Within r2SCAN+rVV10, Pb(OH)2·H2O (space group P21) is found to have a net magnetic moment μ of 0.00 μB per atom.
TiSnF8 (titanium tin fluoride) (space group Pmn2_1) was studied in r2SCAN+rVV10, where its E_f equals -3.12 eV atom⁻¹.
Within r2SCAN+rVV10, CrMnSb (space group F-43m) is found to have a net magnetic moment μ of 0.11 μB per atom.
Within PBE, Cs2Mg3Se4 (cesium magnesium selenide) (space group Ibam) (non-spin-polarized) is found to have a density of 3.71 g cm⁻³ and a cohesive energy Ec of 3.13 eV atom⁻¹.
Within DD-RSH-CAM with spin-orbit coupling, K2Li3InTe4 (potassium lithium indium telluride) (space group P4_2/nnm) is found to have a computed Eg^dir − Eg (DD-RSH-CAM) of 0.00 eV.
In experiments on Ba3InSe4Cl (I4/mcm), the volume is 30.39 Å³/atom (153 K, diffraction). Ba3InSe4Cl (space group I4/mcm) was studied in r2SCAN, where its atomic volume equals 31.3 A^3/atom.
SiH2Cl2 (space group Cmc21) was studied in r2SCAN+D4, where its net magnetic moment μ equals 0.00 μB per atom.
ScCuSn intermetallic (space group P6_3mc) was studied in optB86b-vdW, where its net magnetic moment μ equals 0.00 μB per atom.
Experiment gives RbVF3 (Pm-3m) a volume of 14.63 Å³/atom (diffraction). RbVF3 (rubidium vanadium fluoride) (space group P6_3/mmc) was studied in r2SCAN+rVV10, where its atomic volume equals 15.6 A^3/atom.
Within r2SCAN+U+rVV10, Ni2PdO3 (nickel palladium oxide) (space group P-3m1) is found to have a computed smallest direct band-gap energy Eg,dir of 1.36 eV.
As measured, Ca3Co2O6 (Ca3Co2O6-type chain structure, R-3c) has a saturation moment per atom of 0.4364 μB (magnetization). Within r2SCAN+U, Ca3Co2O6 (calcium cobalt oxide) (space group C2/c) is found to have a net magnetic moment μ of 0.00 μB per atom.
UFeNi intermetallic (space group Imma) was studied in r2SCAN, where its largest atom-resolved magnetic moment equals 2.15 Bohr magnetons, its saturation magnetization equals 0.15 T and its magnitude of the spin polarization at the Fermi level equals 54 %.
CuMgO2 (copper magnesium oxide) (space group C2/m) was studied in the learned potential PET-MAD, at its own relaxed structure and not DFT's, where its mean atomic volume of the MLFF-optimized structure equals 9.76 A^3/atom, its formation energy ΔEf with structures relaxed and evaluated by a machine-learned interatomic potential equals -1.737 eV atom⁻¹ and its machine-learned force field energy above the hull of competing phases at MLFF-optimised geometries equals 115 meV atom⁻¹.
Within r2SCAN, SrCa2PbO (space group Pmma) is found to have a net magnetic moment μ of 0.00 μB per atom.
Sc2V3F15 (scandium vanadium fluoride) (space group Pmm2) was studied in r2SCAN+U, where its net magnetic moment μ equals 0.00 μB per atom.
Pb2Ni5O12 (lead nickel oxide) (space group P2/m) was studied in HSE06, where its computed E_gap equals 1.41 eV.
ThCr2Si2-type LuIr2Si2 (space group I4/mmm) was studied in PBE, where its E_f equals -1.02 eV atom⁻¹.
Within HSE06, AgBaSF (space group P4/nmm) is found to have a net magnetic moment μ of 0.00 μB per atom.
When V2O3 (R-3c) is measured, the formation enthalpy is -290 kcal/mol (298 K). V2O3 (vanadium trioxide) (space group Cmc2_1) was studied in r2SCAN+U, where its E_f equals -2.25 eV atom⁻¹.
KCo2S2 (potassium cobalt sulfide) (space group I4/mmm) (double counting: fixed, kelvin: 600) was studied in PBEsol+DMFT at 600 K with a fixed double counting, paramagnetic, where its band gap of the paramagnetic state from DMFT equals 0.0 eV, its mass renormalisation factor within DMFT equals 3.2, its γ_DMFT per f.u. equals 74.4 mJ/(mol K²), its largest long-lived local moment along one axis in paramagnetic DMFT equals 1.4 Bohr magnetons and its largest instantaneous local magnetic moment along one axis from DMFT equals 1.86 Bohr magnetons.
CsRbLu2O4 (cesium rubidium lutetium oxide) (space group Pnma) was studied in r2SCAN+U ΔSCF, where its Stokes shift ΔS of Eu²⁺ equals 0.88 eV.
Within r2SCAN, NaV2O2F5 (space group I4/mmm) (bands: r2scan) is found to have a frontier d bandwidth Wd of 1.15 eV, a maximum hopping amplitude t_max of the frontier d bands of 0.137 eV, an electronic dimensionality from the connectivity of the dominant hopping integrals of 2 and a spread in frontier d-orbital energies εd of 0.00 eV.
LiAlS2 (lithium aluminum disulfide) (space group F-43m) was studied in r2SCAN, where its density equals 2.08 g cm⁻³, its energy relative to the most stable decomposition products equals 182 meV atom⁻¹ and its cohesive energy Ec equals 4.06 eV atom⁻¹.
Within PBE, Ti8O (space group P-3m1) is found to have a net magnetic moment μ of 0.00 μB per atom.